Calculated properties

In experiments on YNi (Pnma), the volume is 20.34 Å³/atom (diffraction). When hexagonal YNi (space group P6_3/mmc) is calculated with PET-OMat-S (machine-learned potential), the atomic volume is 21 Å³ per atom.
When trigonal ScAgSe2 (space group P-3m1) (+2.25% biaxial strain in the (10-10) plane) is calculated with LDA, the calculated minimum direct energy gap is 1.164 eV.
When monoclinic RbAg2AuSe2 (space group C2/m) is calculated with PET-OMat-S (machine-learned potential), the atomic volume is 33 Å³ per atom.
We ran HSE06 on V11Mo (space group Immm) (remark: doubtful: it relaxed to a cell whose proportions differ from the given one's by over 8%) and found that its formation enthalpy is 0.0 eV per atom.